Simulation summary

Within revPBE+D3, rocksalt yttrium nitride (#225) is found to have a cell parameter a of 4.860 angstrom. As measured, it has a = 4.894 Å (powder). orthorhombic calcium bromide was studied in r²SCAN, where its cell parameter a equals 6.578 angstrom, its b lattice parameter equals 6.945 angstrom and its unit cell dimension c equals 4.332 angstrom. In experiments on it, a = 6.584, b = 6.871, c = 4.342 Å (diffraction, on the paper's own axes). Within B3LYP, cubic GaV<sub>4</sub>S<sub>8</sub> is found to have a cell parameter a of 10.046 angstrom. In experiments on it, a = 9.661 Å (300 K, X-ray powder diffraction). L21 Pd<sub>2</sub>ZrIn was studied in LAK, where its cell parameter a equals 6.707 angstrom. In the lab, it shows a = 6.553 Å (polycrystal, powder X-ray diffraction). Within SCAN, TlAgTe<sub>2</sub> (#119) is found to have a cell parameter a of 3.505 angstrom and a unit cell dimension c of 18.820 angstrom. Experiment gives it a = 3.92, c = 15.22 Å (298 K). BaV<sub>2</sub>O<sub>6</sub>·H<sub>2</sub>O (#19) was studied in GGA-PBEsol, where its cell parameter a equals 7.334 angstrom, its b lattice parameter equals 8.940 angstrom and its unit cell dimension c equals 9.869 angstrom. Within GGA-PBEsol, CsTbCdSe<sub>3</sub> (#63) is found to have a cell parameter a of 4.230 angstrom, a b lattice parameter of 15.850 angstrom and a unit cell dimension c of 10.987 angstrom. In experiments on CsTbCdSe3 (Cmcm), a = 4.261, b = 15.832, c = 11.11 Å (153 K, diffraction, on the paper's own axes). Within r2SCAN+rVV10, ZrIrSn (#190) is found to have a cell parameter a of 7.325 angstrom and a unit cell dimension c of 7.371 angstrom. Experimentally, ZrIrSn (P-62c) has a = 7.321, c = 7.322 Å (single crystal, single-crystal X-ray diffraction). rubidium calcium fluoride (RbCaF<sub>3</sub>) (#221) was studied in rVV10, where its cell parameter a equals 4.466 angstrom. As measured, it has a = 4.452 Å. Within r2SCAN0, RbSn<sub>2</sub>Br<sub>5</sub> (#140) is found to have a cell parameter a of 8.480 angstrom and a unit cell dimension c of 15.006 angstrom. When it is measured, a = 8.433, c = 14.735 Å (tetragonal, (NH4)Pb2Br5 type, 295 K, neutron powder diffraction). Mo<sub>5</sub>Ge<sub>3</sub> (#193) was studied in r2SCANh, where its cell parameter a equals 7.407 angstrom and its unit cell dimension c equals 5.088 angstrom. cubic silicon diphosphide was studied in r2SCAN0, where its cell parameter a equals 5.688 angstrom. Experiment gives it a = 5.681 Å (diffraction). orthorhombic yttrium fluoride (#62) was studied in HSE06+D3, where its cell parameter a equals 6.328 angstrom, its b lattice parameter equals 6.833 angstrom and its unit cell dimension c equals 4.372 angstrom. Experiment gives it a = 6.367, b = 6.858, c = 4.393 Å (orthorhombic beta-YF3 type, 293 K, Pnma setting, X-ray diffraction, on the paper's own axes). dicobalt boride (Co<sub>2</sub>B) (#140) was studied in r2SCAN+D4, where its cell parameter a equals 4.907 angstrom and its unit cell dimension c equals 4.246 angstrom. Experiment gives it a = 5.016, c = 4.221 Å (C16 type). Within LAK, NaAsS<sub>2</sub> (#14) is found to have a cell parameter a of 5.846 angstrom, a b lattice parameter of 11.556 angstrom, a unit cell dimension c of 5.653 angstrom and a lattice parameter β of 90.10 deg. Within HSE06, La<sub>4</sub>InSbS<sub>9</sub> (#92) is found to have a cell parameter a of 10.355 angstrom and a unit cell dimension c of 28.294 angstrom. Experiment gives it a = 10.273, c = 28.312 Å (293 K, diffraction). full-Heusler Ni<sub>2</sub>HfSn was studied in r2SCAN+rVV10, where its cell parameter a equals 6.205 angstrom. Experimentally, Ni2HfSn (Fm-3m) has a = 6.24 Å (diffraction). Within HSE06+D3, Nd<sub>3</sub>Ga<sub>3</sub>Ge<sub>2</sub>O<sub>10</sub>S<sub>3</sub> (#190) is found to have a cell parameter a of 9.968 angstrom and a unit cell dimension c of 7.291 angstrom. In the lab, Nd3Ga3Ge2O10S3 (P-62c) shows a = 10.016, c = 7.337 Å (hexagonal, single crystal). Within SCAN, chalcopyrite copper gallium sulfide is found to have a cell parameter a of 5.306 angstrom and a unit cell dimension c of 10.508 angstrom. Experiment gives it a = 5.36 Å (298 K). Within r2SCANh, monoclinic copper germanium sulfide is found to have a cell parameter a of 6.421 angstrom, a b lattice parameter of 11.234 angstrom, a unit cell dimension c of 6.422 angstrom and a lattice parameter β of 108.77 deg. Measurements on it find a = 6.44, b = 11.32, c = 6.43 Å (on the paper's own axes). Within revTPSS, titanium aluminum carbide 312 (Ti<sub>3</sub>AlC<sub>2</sub>) (#194) is found to have a cell parameter a of 3.063 angstrom and a unit cell dimension c of 18.568 angstrom. Experimentally, it has a = 3.084, c = 18.63 Å (powder, Powder XRD). Cd12Ge17B8O58 (P-4) was studied in optB88-vdW, where its cell parameter a equals 15.079 angstrom and its unit cell dimension c equals 4.744 angstrom. Experiment gives it a = 14.928, c = 4.697 Å (293 K, diffraction). Within HSE06, tetragonal lanthanum dicarbide is found to have a cell parameter a of 3.941 angstrom and a unit cell dimension c of 6.547 angstrom. Measurements on it find a = 3.934, c = 6.572 Å (CaC2 type, 297 K, neutron diffraction). spinel zinc cobaltite was studied in rVV10, where its cell parameter a equals 8.198 angstrom. In the lab, it shows a = 8.047 Å (spinel).